Calculated properties

When CuPtPdNi (P4mm, no. 99) is calculated with r²SCAN, the interband ε2 (3 eV) is 12 and the interband ε2 (5 eV) is 5.2. We ran r²SCAN on Sc3Ir2In3 (P-62m) and found that its shear modulus is 49.4 GPa, its Young's modulus is 129 GPa, its Poisson ratio is 0.31, its density is 9.09 g/cm³, its hydrostatic bulk modulus is 110 GPa and its universal anisotropy index is 0.08. We ran r²SCAN on RhFeMn$_2$ (I-4m2, no. 119) and found that its mean Bader basin volume (Mn) is 11.8 Å³, its mean Bader basin volume (Fe) is 12.3 Å³ and its mean Bader basin volume (Rh) is 18.3 Å³. When BeCd$_3$O$_4$ (Pmn2$_1$, no. 31) is calculated with r²SCAN, the bulk modulus is 129 GPa. We ran r²SCAN on ZrNbNiP (P21/m) and found that its elastic constant (C11) is 350 GPa, its elastic constant (C12) is 123 GPa, its elastic constant (C13) is 111 GPa, its elastic constant (C22) is 321 GPa, its elastic constant (C23) is 151 GPa and its elastic constant (C33) is 282 GPa. When SnSr$_3$S$_4$ (Pmm2, no. 25) is calculated with r2SCAN+rVV10, the calculated band gap is 0.88 eV. We ran r²SCAN on Ta3Mo4Cr (P4/mmm) and found that its unscreened plasma energy of free electrons is 6.91 eV, its least unscreened plasma energy over polarisations is 6.15 eV, its lowest plasmon is 11.79 eV, its plasmonic quality −ε1/ε2 at 633 nm is 0.14, its sunlight absorbed by an opaque piece is 34 % and its daylight through a 10 nm film is 17 %. We ran r²SCAN on Rb$_5$SbO$_5$ (C2, no. 5) and found that its electrons per atom (filled shells, Rb 4p) is 5.9, its band centre from the valence band top (filled shells, Rb 4p) is -10.69 eV, its electrons per atom (filled shells, Sb 5s) is 0.8, its band centre from the valence band top (filled shells, Sb 5s) is -6.87 eV, its electrons per atom (filled shells, Sb 5p) is 1.2 and its band centre from the valence band top (filled shells, Sb 5p) is -3.43 eV. When Pt$_8$Ba$_2$As (Amm2, no. 38) is calculated with r²SCAN, the interband ε2 (3 eV) is 12 and the interband ε2 (5 eV) is 5.9. When Ti$_3$Zn$_2$O$_8$ (R-3m, no. 166) is calculated with r²SCAN, the bulk modulus is 157 GPa. When Ba2Pd4Sb3P (P-4m2) is calculated with r²SCAN, the permittivity at 633 nm (ε1) is -5.3 and the permittivity at 633 nm (ε2) is 7.9. When Zn$_4$PdSr$_2$Si$_3$ (P-4m2, no. 115) is calculated with r²SCAN, the states at the Fermi level per eV per atom of its element (Sr 4d) is 0.47, the states at the Fermi level per eV per atom of its element (Pd 4d) is 0.19, the states at the Fermi level per eV per atom of its element (Zn 3d) is 0.014 and the states at the Fermi level per eV per atom of its element (Si 3p) is 0.38. When Fe (R-3m, no. 166) is calculated with r²SCAN, the volume is 12.2 Å³/atom. Measurements on Fe (Im-3m) find a volume of 11.64 Å³/atom (10 K, diffraction). We ran r2SCAN shifted to the HSE06 gap on PaGdBa$_2$O$_6$ (C2/m, no. 12) and found that its refractive index at 589 nm (along b) is 1.96, its refractive index at 589 nm (perpendicular to the bc plane) is 1.97 and its refractive index at 589 nm (along c) is 1.99. When CsAgSe (Cmcm) is calculated with r2SCAN+rVV10, the electron density of states mass is 0.54 m_e, the effective density of conduction states at 300 K is 1e+19 per cm³, the distance to the next conduction band is 0.09 eV, the hole mass is 1.3 m_e, the hole density of states mass is 3.1 m_e and the effective density of valence states at 300 K is 1.4e+20 per cm³. We ran r²SCAN on Sc4Mg3Hf (P4/mmm) and found that its states at the Fermi level per eV per atom of its element (Sc 3d) is 1.11 and its states at the Fermi level per eV per atom of its element (Hf 5d) is 0.87. When GaCo$_2$Nb$_2$ (Immm, no. 71) is calculated with r²SCAN, the energy of formation is -0.15 eV/atom. We ran r²SCAN on AuYOSe (P4/nmm, no. 129) and found that its mean Bader charge (Y) is 2.16 e, its mean Bader charge (Au) is 0.07 e, its mean Bader charge (O) is -1.42 e and its mean Bader charge (Se) is -0.82 e. When (H3O)NO3·2H2O (P212121) is calculated with r2SCAN+rVV10, the energy of formation is -0.89 eV/atom. When AuPt$_9$Zr$_2$ (P4/mmm, no. 123) is calculated with r²SCAN, the calculated band gap with spin-orbit coupling is 0.00 eV. When Rh$_2$CaP$_2$ (I4/mmm, no. 139) is calculated with r²SCAN, the elastic constant (C11) is 233 GPa, the elastic constant (C12) is 95.3 GPa, the elastic constant (C13) is 103 GPa, the elastic constant (C33) is 246 GPa, the elastic constant (C44) is 80.5 GPa and the elastic constant (C66) is 97.1 GPa. We ran r2SCAN+rVV10 on LiUI6 (P-31m) and found that its quadrupole coupling size (I) is 237 MHz and its highest NQR line (I) is 64.8 MHz. When ordered ZrAsTe$_{0.5}$S$_{0.5}$ (Imm2, no. 44) is calculated with r²SCAN, the resistivity times mean free path along worst axis is 518 ×10⁻¹⁶ Ω m². We ran r2SCAN+rVV10 on C$_5$H$_{10}$ErNO$_8$ (P2$_1$, no. 4) and found that its electrons per atom (filled shells, C 2p) is 2.2, its band centre from the valence band top (filled shells, C 2p) is -5.23 eV, its electrons per atom (filled shells, O 2p) is 4.7 and its band centre from the valence band top (filled shells, O 2p) is -2.74 eV. We ran r²SCAN on Nb2CoB2 (P4/mbm) and found that its mean Bader charge (Nb) is 1.29 e, its mean Bader charge (Co) is -0.22 e and its mean Bader charge (B) is -1.18 e. We ran r²SCAN on BaPdCuGa2 (P4/nmm) and found that its colour CIELAB (L*) is 84, its colour CIELAB (a*) is 3, its colour CIELAB (b*) is 8 and its colour CIELAB (C*) is 9. We ran r²SCAN on Ga$_2$Zn$_3$Ba$_3$ (Cmcm, no. 63) and found that its electrons per atom (filled shells, Ga 4p) is 3.5 and its band centre from the Fermi level (filled shells, Ga 4p) is -1.76 eV. We ran r2SCAN+rVV10 on Bi$_2$Mn$_2$Ca (P-3m1, no. 164) and found that its electron density of states mass is 3.0 m_e, its effective density of conduction states at 300 K is 1.3e+20 per cm³, its distance to the next conduction band of its spin is 0.54 eV, its hole mass is 0.39 m_e, its hole density of states mass is 0.74 m_e and its effective density of valence states at 300 K is 1.6e+19 per cm³. When YTe$_2$ (C2/m, no. 12) is calculated with r2SCAN+rVV10, the interband ε2 (3 eV) is 11 and the interband ε2 (5 eV) is 10. When Y$_2$LaAs$_2$ (P4/mbm, no. 127) is calculated with r2SCAN+rVV10, the resistivity times mean free path along worst axis is 116 ×10⁻¹⁶ Ω m². We ran HSE06 on K2Rh2USe6 (C2/m, no. 12) and found that its calculated band gap is 1.64 eV. When SrIr6Ge3Si (P-6m2) is calculated with r²SCAN, the interband ε2 (0.5 eV) is 47, the interband ε2 (0.75 eV) is 29, the interband ε2 (1 eV) is 26, the interband ε2 (1.25 eV) is 31, the interband ε2 (1.5 eV) is 22 and the interband ε2 (2 eV) is 21.